DFT results

According to r²SCAN+rVV10, AsCa₃P₂S₃Y₃ in Cm (remark: doubtful) has an electron effective mass m* of 0.31 mₑ. According to revTPSS, Re substituting for Nb in monoclinic AlNbO4 in C2/m (1 in 6) has a net μ_spin per cell of 2 μB and a largest atomic spin magnetic moment of 1.412 μB. At the r2SCAN level, ordered In₀.₇₅Ga₀.₂₅Sb in P-4m2 shows a theoretical ε(lowest unoccupied) − ε(highest occupied) of 0.000 eV. According to WC, a (110)-oriented surface of CrMo in Fd-3m (t_film = 8.5 Å) (remark: doubtful: it includes the strain energy of another functional's geometry) has an E_surf of 3.30 J m⁻². According to r2SCAN, Np₂Se₅ in P4₂/nmc (remark: doubtful: the k-mesh, or the interpolation on it, may be too coarse) has a net magnetization of 0.89 μB per atom. At the HSE06 level, GaAl6N7 in Imm2 shows a theoretical largest energy gap near the Fermi level of 4.350 eV and a theoretical ε(lowest unoccupied) − ε(highest occupied) of 4.350 eV. At the WC level, the (010) surface of In3Al2N2P3 in Imm2 (7.7 Å film) shows a VBM depth below vacuum of 4.68 eV. At the HSE06 level, a (11-20)-oriented surface of MgSrZn₂ in R-3m (t_film = 9.2 Å) shows a theoretical energy band gap of 0.00 eV. According to HSE06, Cl₆InNiRb in P312 has a net magnetization of 0.22 μB per atom. At the v2-sregTM level, a (110)-oriented surface of CoGaTi₂ in P4/mmm (t_film = 3.9 Å) shows a WF of 4.12 eV. At the r2SCAN level, Cl₂F₄MoNa₂ in C2/m shows a volume of 18.5 A^3/atom. According to PET-OMat-S (machine-learned potential), Mo₂Ti₃Zn in P4/mmm (remark: without LO-TO splitting) has a highest Γ-point phonon frequency of 278 cm⁻¹. At the r²SCAN+D3(BJ) level, a 2D sheet of monoclinic GaTe (1L) shows an electron effective mass m* of 0.31 mₑ. At the r²SCAN+rVV10+SOC level, AsFrSn in P6₃mc (remark: doubtful: it includes the strain energy of another functional's geometry) shows a ΔEf of -0.46 eV per atom. At the PBEsol level, a (11-20)-oriented surface of Au₂BiCu₂Sn₃ in P3m1 (t_film = 4.3 Å) shows a WF of 4.43 eV. At the r2SCAN level, TaRuRh2 in Cmcm shows an average DOS within approximately ±0.4 eV of the Fermi level of 0.760 states/eV per atom and an energy of mixing ΔE_mix (reference states: TaRh₃ and TaRu₃, both in space group P63/mmc) of -11.79 meV/atom. At the r2SCAN level, a (110)-oriented surface of CoNi₂Pd in P4/mmm (t_film = 9.1 Å) shows an E_surf of 2.08 J m⁻². At the r2SCAN level, the (110) surface of Au4Ag7Sb in C2/m (11.2 Å film) shows a mean distance to the closest neighbouring atom of 2.826 Å, a z_max − z_min of the slab's atomic positions of 9.702 Å and a shortest nearest-neighbor distance of 2.728 Å. At the HSE06 level, F substituting for O (site 3 of 4) in SrB4O7 in Pmn21 (1 in 28) shows a theoretical largest energy gap near the Fermi level of 5.015 eV, a theoretical ε(lowest unoccupied) − ε(highest occupied) of 3.041 eV, a net μ_spin per cell of 1 μB and a largest atomic spin magnetic moment of 0.217 μB. As measured, undoped SrB4O7 (orthorhombic Pmn21) has an optical gap of 10.33 eV (optical absorption edge). At the PBEsol level, Sc2ZrAlC in P4/mmm shows an average DOS within approximately ±0.4 eV of the Fermi level of 0.399 states/eV per atom. At the mBEEF level, Fe₃Ni in R-3m shows an average DOS within approximately ±0.4 eV of the Fermi level of 0.657 states/eV per atom, a spin polarisation in the vicinity of the Fermi level of -56.09 % and a largest atomic spin magnetic moment of 2.776 μB. At the PBEsol level, the point defect Ca_Sr in Cu₃PdSn₄Sr₂ in C222 (1 out of 6) shows an average DOS within approximately ±0.4 eV of the Fermi level of 0.442 states/eV per atom. At the LDA level, the point defect P_Te (next to 3 Sb) in BiSb₂Te₃ in P-3m1 (1 out of 18) (remark: doubtful: it includes the strain energy of another functional's geometry) shows a substitution energy E_sub of 0.96 eV. At the r2SCAN level, Ti substituting for Mn in MnFe2Al in Fm-3m (1 in 8) (remark: not the ground state; doubtful) shows an a-axis lattice constant of 5.855 Å, an average bond length at the dopant site (8 nearest neighbors) of 2.541 Å and a volumetric strain based on volume per atom of 0.710 %. According to LDA, a (10-10)-oriented surface of AuCoCuSn₃ in P-3m1 (t_film = 3.5 Å) has a theoretical energy band gap of 0.00 eV. According to vdW-DF-cx, a (110)-oriented surface of RuSnTiV in F-43m (t_film = 6.7 Å) has a theoretical energy band gap of 0.00 eV. At the PBEsol level, a (001)-oriented surface of In₂LaRh in Cmcm (t_film = 4.0 Å) shows a WF of 3.81 eV. At the PBEsol level, F₈Zn₂Zr in C2/m (remark: doubtful) shows a hole conductivity effective mass (directional harmonic mean) of 2.374 mₑ. At the r²SCAN-L level, AgAlTe₂ in I-42d shows a theoretical largest energy gap near the Fermi level of 1.536 eV and a theoretical ε(lowest unoccupied) − ε(highest occupied) of 1.536 eV. As measured, it has a band gap of 2.27 eV (chalcopyrite, 300 K). At the r²SCAN+SOC level, a (10-10)-oriented surface of Al₄Ir₂LaPd in R-3m (t_film = 3.7 Å) (remark: doubtful) shows an average DOS within approximately ±0.2 eV of the Fermi level of 0.534 states/eV per atom. At the WC level, the point defect Oᵢ⁰ in Ca₆O₈Pt in Fm-3m (supercell of 30 atoms) shows a theoretical largest energy gap near the Fermi level of 1.678 eV and a theoretical ε(lowest unoccupied) − ε(highest occupied) of 1.678 eV. At the r2SCAN level, AlAsGa₂STe₂ in Cm shows a hole conductivity effective mass (directional harmonic mean) of 0.373 mₑ, a VRH shear modulus G of 25.66 GPa, a polycrystalline Young's modulus (Hill) of 63.02 GPa, an energy of mixing ΔE_mix (reference states: Ga₂AlAsTe₃ and Ga₂AlAsS₃, both in space group Cm) of -16.19 meV/atom, a νH of 0.228 and a polycrystalline longitudinal elastic wave velocity vl of 3.967 km/s.